Computed values

Q: What does DFT (PBE) give for wurtzite CdS (space group P63mc)?
A: The mean atomic volume is 26.1 Å^3/atom.
As measured, CdS (P63mc) has a volume of 25.12 Å³/atom (diffraction).

Task: estimate the DFT (PBE) result for Cu2GaInSe4 (space group I-4) (-0.75% biaxial strain parallel to (110)).
Answer: mean atomic volume 23.9 Å^3/atom

Q: What does DFT-LDA give for AsGaInN (space group R3m) (-1% biaxial strain parallel to (11-20))?
A: The mean atomic volume is 18.3 Å^3/atom.

Q: What does LAK give for Bi2O6PbSn (space group Pmm2)?
A: The mean atomic volume is 17.6 Å^3/atom.

Task: estimate the rigid-ion Morse (force field) result for magnesium metastannate (MgSnO3) (space group R32).
Answer: mean atomic volume 11.4 Å^3/atom

Q: What does optB86b-vdW give for AgIrW2 (space group Pmm2)?
A: The mean atomic volume is 15.4 Å^3/atom.

Task: estimate the SevenNet-l3i5 (machine-learned potential) result for BaLiO6ScTe (space group F-43m).
Answer: mean atomic volume 12.6 Å^3/atom

Task: estimate the r2SCAN meta-GGA result for CaCuP (space group P63/mmc) (+0.5% biaxial strain parallel to (0001)).
Answer: mean atomic volume 18.5 Å^3/atom